Simulation summary

Compound & Symmetry & System & Functional & Remark & Result & expt. \\
\hline
SnO2 & Fd-3m, No. 227 & - & GGA-PBEsol & - & average high-frequency dielectric constant 2.822; mean long-wavelength refractive index 1.680; Δn (ne − no) 0.000 & SnO2 (cassiterite (rutile), P42/mnm): size of the birefringence 0.097 (at 589 nm); SnO2 (cassiterite, P42/mnm): refractive index 2.04 (single crystal, at 589 nm, mean of the principal indices); SnO2 (rutile, P42/mnm): electronic permittivity 3.92 (low temperature) \\
cubic CdTe & - & +1% uniaxial strain parallel to [111] & GGA-PBEsol & - & theoretical min. direct gap 0.609 eV & unstrained CdTe (sphalerite, F-43m): band gap 1.5 eV (at Γ) \\
Ti2MoNbRu4 & Pmmm, No. 47 & -3.6% equibiaxial strain in (100), other strain components zero & WC & - & theoretical energy band gap 0.0 eV & - \\
L12 MgAg3 & Pm-3m & - & GGA-PBEsol & - & density of states N(E) averaged over approximately EF ± 0.2 eV 0.285 states/eV per atom; average vF 11.96 10⁵ m/s & - \\
Cu2InAlO4 & P-3m1, No. 164 & - & HSE06 & - & theoretical energy band gap 2.0 eV & - \\
Hf2Si2SO7 & Cm & - & r²SCAN & - & hole effective mass (harmonic mean over directions) 1.520 m₀ & - \\
SrSnS3 & Pnma, No. 62 & +1.5% uniaxial strain parallel to [100] & GGA-PBE & - & theoretical energy band gap 0.8 eV & - \\
Pb3SnTi2O9 & P4mm, No. 99 & - & GGA-PBE & - & Debye temperature derived from elastic moduli 282.7 K & - \\
NaTiNBr & R3m, No. 160 & under biaxial strain of +2% in the (11-20) plane & GGA-PBEsol & - & magnetic moment 0.2 Bohr magnetons per atom & - \\
CaTl2Si2 & P4mm, No. 99 & +1% equibiaxial strain in (110), other strain components zero & SevenNet-0 (machine-learned potential) & - & E(ε) − E(0) 1.510 meV atom⁻¹; mean in-plane stress (negative in compression) 0.795 GPa & - \\
CaV4Sb12 & Im-3, No. 204 & - & GGA-PBE & - & maximum local spin moment 1.810 Bohr magnetons & - \\
rutile FeF2 & P42/mnm, No. 136 & - & GGA-PBE & not the ground state & maximum local spin moment 3.577 Bohr magnetons & ordered moment 3.93 μB (rutile, single crystal, for Fe, high-energy nonresonant magnetic x-ray diffraction) \\